Simulation summary

r²SCAN+SOC run on Ti6AlSi [P-6m2] finished: DOS near EF (about ±0.2 eV) = 0.662 states/eV per atom
MACE-MPA-0 (machine-learned potential) run on Cu₂Ti₃ [I4/mmm, No. 139], at 4 GPa finished: V/N = 14.6 A^3/atom
PET-OMAD-S (machine-learned potential) run on CdRbPBr₃Cl₃ [P1, No. 1] finished: formation enthalpy = -0.99 eV per atom
PET-OMat-S (machine-learned potential) run on In₂Ga₄N₄SbP [Cm, No. 8] finished: Debye temperature (elastic) = 349.7 K
AM05 run on In₃AgLa₂ [P3m1, No. 156], at 1.5 GPa finished: DOS near EF (about ±0.2 eV) = 0.387 states/eV per atom
DD-r²SCANH+SOC run on SrSe2 [C2/c] finished: theoretical VBM–CBM gap = 1.66 eV
WC run on SnTiPb₂O₆ [P4mm, No. 99] (remark: doubtful: it includes the strain energy of another functional's geometry) finished: formation enthalpy = -1.93 eV per atom
PBEsol run on NiAu2AgIn [P3m1] finished: V/N = 17.9 A^3/atom
SevenNet-l3i5 (machine-learned potential) run on Ga₂LaBaO₆ [Fm-3m, No. 225] finished: wavenumber of the lowest-lying optical phonon at the Brillouin zone centre (negative if imaginary) = -156.7 cm⁻¹
PBEsol run on post-perovskite magnesium metagermanate, -1% biaxial strain in the (100) plane finished: static dielectric constant = 17.9 [measured: unstrained MgGeO3 (Pbca): static permittivity 6.8 (polycrystal, microwave dielectric measurement)]
HISS run on Ni₂La₂AsP [P-6m2, No. 187] finished: theoretical VBM–CBM gap = 0.00 eV
PBEsol run on HgSc4Sb4S [R3m] finished: formation enthalpy = -0.39 eV per atom